DFT results

Crystal, Space group, Case, Method, Remark, Result, measured
ScSbSeTe2, -, "neutral Se-on-Sb antisite in a sheet, 35-atom supercell, elemental reference states", r²SCAN, -, formation energy 1.68 eV, -
ordered Hf0.25Zr0.75O2, No. 121, "neutral vacancy on the Zr sublattice (site 2 of 2), simulation box of 24 atoms", GGA-PBE, -, calculated widest DOS gap near the Fermi level E_F 3.821 eV; calculated HOMO-LUMO energy gap ΔE_HL 0.000 eV, -
1T-HfS2, P-3m1, "sheet, 3 layers", PET-OMat-S+D3(BJ) (machine-learned potential), -, cleavage energy E_cl 0.43 J/m², -
Ge2SiC (11-20), No. 160, film 8.8 angstroms in thickness, LDA, -, work function 4.78 eV, -
ordered Mg0.5Zn0.5O (11-20), No. 160, film 9.7 angstroms in thickness, GGA-PBEsol, -, surface energy γ 1.24 J/m², -
zinc metavanadate, No. 5, "neutral Zn-on-vanadium antisite, simulation box of 36 atoms", GGA-PBE, doubtful, net μ_spin per cell 1 μ_B, -
ordered Si0.5Ge0.5, No. 11, "neutral interstitial Ge, +2% equibiaxial strain in (001) ∥ cubic {110}, supercell size: 64 atoms", GGA-PBEsol, -, largest host-atom relaxation distance 0.191 Å, -
W3GeSi5, No. 44, "Ga substituting for Si (next to 5 Si and 5 W), substituted fraction x = 1/15", MACE-MPA-0 (machine-learned potential), -, substitution energy 0.86 eV, -
MgZnH3F, No. 8, -, PET-MAD-S 1.6 (machine-learned potential), -, atomic volume 9.9 Å³ per atom, -
silicon carbide, No. 119, "B substituting for Si, -1.2% biaxial strain in the (001) plane, 1/16 doping", LDA, -, calculated widest DOS gap near the Fermi level E_F 1.260 eV; calculated HOMO-LUMO energy gap ΔE_HL 0.000 eV, "undoped SiC (α, P63mc): band gap 3.0 eV (300 K)"
B2 AlRh, Pm-3m, -, GGA-PBEsol, -, lattice parameter a 2.972 Å, a = 2.98 Å (CsCl type)
zinc telluride (110), No. 216, film 6.4 angstroms in thickness, GGA-PBEsol, -, ionisation energy 5.21 eV, ionisation energy 5.76 eV ((110) face)
CuSnO2, No. 99, "2D form, 1-layer slab", PBE+D3(BJ), -, ΔE_f -0.70 eV/atom, -
LiMgPdSn-type VFeCoSi, -, -, SevenNet-0 (machine-learned potential), -, ΔE_f -0.49 eV/atom, -
ordered Zr0.5Ti0.5O2 (010), No. 18, film 7.7 angstroms in thickness, r²SCAN, -, ionisation energy 6.72 eV, -
KMgAs, No. 129, "neutral vacancy on the As sublattice, 24-atom supercell, elemental reference states", vdW-DF, doubtful: it includes the strain energy of another functional's geometry, formation energy 4.09 eV, -
CsCrAs2Te7, C2, -, GGA-PBE, "doubtful: the run may have ended in a false, metastable or unconverged electronic or spin state", maximum local spin moment 0.108 μ_B, -
TiNbMo2 (010), No. 44, film 8.8 angstroms in thickness, r2SCAN+rVV10, -, work function 4.59 eV, -
Hf2ZrSnO8, Fmm2, "neutral Sn interstitial, 24-atom cell, from the pure elements", r²SCAN, -, formation energy 9.80 eV, -
B2PN, No. 115, -, GGA-PBEsol, -, "E_mix (ref. BN and BP, both F-43m) 532.0 meV/atom", -
silver selenide, No. 63, -, HSE06@PBE, -, calculated minimum direct energy gap 1.285 eV, Ag2Se (P212121): band gap 0.07 eV (approximate)
yttrium orthoaluminate, No. 155, "Hf substituting for Y, substituted fraction x = 1/8", PBE0@PBE, -, calculated widest DOS gap near the Fermi level E_F 4.804 eV; calculated HOMO-LUMO energy gap ΔE_HL 1.937 eV; net μ_spin per cell 1 μ_B; maximum local spin moment 0.366 μ_B, -
ordered Ge1.5Si1.5N4, No. 174, "Ce substituting for Si, substituted fraction x = 1/6", GGA-PBE, doubtful, substitution energy 1.84 eV, -
NbMo3Se8, No. 25, "Te substituting for Se (site 3 of 4), substituted fraction x = 1/16", GGA-PBE, doubtful: it includes the strain energy of another functional's geometry, substitution energy 0.60 eV, -
silica, -, "thin (001)-oriented layer, ≈9-Å-thick layer", GGA-PBEsol, -, electron affinity χ 4.40 eV, -
Cr2O2BrCl, -, sheet, r²SCAN, -, ionisation energy 6.24 eV, -
CdIn (110), No. 129, film 6.7 angstroms in thickness, PBE+D3, "doubtful: the k-mesh, or the interpolation on it, may be too coarse", density of states within about 0.2 eV of the Fermi energy 0.395 states/eV per atom, -
ordered Na0.25Li0.75F, No. 221, -, GW (G0W0 from PBE), -, calculated band-gap energy 11.91 eV, -
2H-barium manganite, No. 194, -, AM05, doubtful: it includes the strain energy of another functional's geometry, ΔE_f -2.37 eV/atom, -
InHF2, No. 123, "Sn substituting for In, substituted fraction x = 1/8", GGA-PBE, doubtful, substitution energy 0.17 eV, -
ordered Zr0.4Ti0.6N, No. 166, "neutral Zr-on-Ti antisite (site 1 of 2), 40-atom supercell, elemental reference states", r2SCAN+D3(BJ), doubtful: it includes the strain energy of another functional's geometry, formation energy 0.06 eV, -
AlBN2 (11-20), No. 156, film 4.3 angstroms in thickness, PET-OMat-S (machine-learned potential), -, surface energy γ 1.39 J/m², -